Calculated properties

formula & symmetry & system & theory & remark & result & measured \\
\hline
CdCrB$_{3}$O$_{7}$ & #67 & - & PBE+U & - & lattice constant a 7.968 Å; lattice constant b 11.97 Å; lattice constant c 4.542 Å & - \\
GeSc2SeTe3 & Imm2 & - & r²SCAN & doubtful & longest distance from Ge to its first shell of neighbours 3.111 Å & - \\
IrCuAl$_{6}$ & #187 & at 1.5 GPa & GGA-PBE & - & density of states within about 0.2 eV of the Fermi level 0.333 states/eV per atom & - \\
MnNi2Co & P3m1 & - & GGA-PBEsol & - & density 9.354 g/cm³; mean distance to the nearest neighbour 2.400 Å; lattice constant a 2.449 Å; lattice constant c 7.907 Å; mean distance from the Ni site to its 12 nearest neighbours 2.454 Å & - \\
SnPbI$_{4}$ & #10 & - & PBE0 & - & calculated band gap 3.27 eV & - \\
Ru$_{11}$Pt & #25 & +1.5% uniaxial strain along [100] & PET-OMat-S (machine-learned potential) & - & energy relative to the unstrained cell 4.047 meV/atom; uniaxial stress, positive in tension 6.072 GPa & - \\
RuCu$_{3}$Al$_{8}$ & #21 & - & PET-MAD-S 1.6 (machine-learned potential) & - & bulk modulus 112 GPa & - \\
MgIn2O4 & Imma & - & GGA-PBEsol & - & formation energy -1.98 eV/atom & - \\
TaAl2 & Cmmm & - & GGA-PBE & - & volume 16.2 Å³/atom & - \\
GeSc4Te7 & P-3m1 & - & DFT-LDA & - & hole mass (harmonic mean over directions) 0.393 m_e & - \\
ordered InSe$_{0.5}$S$_{0.5}$ & #187 & -1.6% biaxial strain in the (0001) plane & PBE+D3(BJ) & - & volume 27.1 Å³/atom & - \\
β-Ni$_{3}$Sb & - & - & GGA-PBEsol & - & density of states within about 0.2 eV of the Fermi level 0.687 states/eV per atom; mean Fermi velocity 5.030 10⁵ m/s & - \\
ordered Sc$_{0.5}$Ga$_{0.5}$N & #156 & on the lattice of ScAlN2 & GGA-PBE & without LO-TO splitting & highest zone-center phonon frequency 634 cm-1 & - \\
Ti$_{4}$VCN$_{4}$ & #160 & - & optB88-vdW & doubtful: it includes the strain energy of another functional's geometry & formation energy -1.66 eV/atom & - \\
2H-Si & - & -1% biaxial strain in the (10-10) plane & DFT-LDA & - & volume 19.3 Å³/atom & unstrained Si (Fd-3m): volume = 20.02 Å³/atom (298 K, diffraction) \\
ordered Hf$_{0.5}$Zr$_{0.5}$S$_{2}$ & - & two-dimensional (2D) nanosheet, +3% uniaxial strain in its plane, at right angles to a shortest lattice vector & optB88-vdW & - & hole mass (harmonic mean over directions) 0.256 m_e; energy relative to the unstrained cell 8.444 meV/atom; uniaxial stress, positive in tension 2.317 N/m & - \\
CsCl-type TiCu & - & - & EAM (force field) & - & volume 14.7 Å³/atom & TiCu (P4/mmm): volume = 14.08 Å³/atom (diffraction) \\
ordered PbS$_{0.5}$Se$_{0.5}$ & - & two-dimensional (2D) nanosheet & HSE06@PBE & doubtful: the k-points may have missed a band edge, or a crossing of bands & calculated smallest direct gap 1.372 eV & - \\
NbPtTe$_{4}$ & #10 & - & PBE+D3(BJ) & - & formation energy -0.24 eV/atom & - \\
Gd2Co15Ni2 & R-3m & - & PBE+U & - & largest spin moment on one atom 7.050 μB & - \\
InSbSe$_{2}$Te & #160 & - & PET-OMAD-S+D3(BJ) (machine-learned potential) & - & bulk modulus 51 GPa & - \\
VNbO$_{4}$ & #65 & -0.5% biaxial strain in the (001) plane & GGA-PBE & - & net magnetic moment 0.32 μB/atom & - \\
Cs$_{2}$KCo$_{3}$F$_{9}$ & #194 & - & PBE+U & - & volume 15.9 Å³/atom & - \\
BiSb$_{3}$Se$_{3}$Te$_{3}$ & #160 & -0.75% biaxial strain in the (001) plane & PET-OMAD-S+D3(BJ) (machine-learned potential) & - & volume 27.5 Å³/atom & - \\
YGa2AlN4 & I-4m2 & - & PET-MAD-S 1.6 (machine-learned potential) & - & formation energy -0.75 eV/atom & - \\
ordered W$_{0.5}$Mo$_{0.5}$S$_{0.5}$Te$_{1.5}$ & #156 & +2% uniaxial strain along [1-100] & GLLB-SC & - & calculated smallest direct gap 0.678 eV & - \\
ScInAlGaN4 & Imma & -1.6% biaxial strain in the (010) plane & GGA-PBEsol & - & calculated smallest direct gap 2.023 eV & - \\
Pd$_{2}$Mg$_{3}$ & #164 & - & GGA-PBE & doubtful: it includes the strain energy of another functional's geometry & formation energy -0.54 eV/atom & - \\
ZrNbO$_{4}$ & #115 & - & MACE-MPA-0 (machine-learned potential) & - & elastic constant C11 314.8 GPa; elastic constant C12 225.0 GPa; elastic constant C13 83.55 GPa; elastic constant C33 280.7 GPa; elastic constant C44 -36.38 GPa & - \\
HfNiGeSi & #31 & - & GGA-PBE & - & density of states within about 0.2 eV of the Fermi level 0.314 states/eV per atom & - \\
Hg3SeTe2 & I-4m2 & - & r²SCAN & - & volume 33.6 Å³/atom & - \\
ZrSnS$_{4}$ & - & two-dimensional (2D) nanosheet, +2.4% uniaxial strain in its plane, at right angles to a shortest lattice vector, other dimensions held & GLLB-SC & - & calculated smallest direct gap 1.790 eV & - \\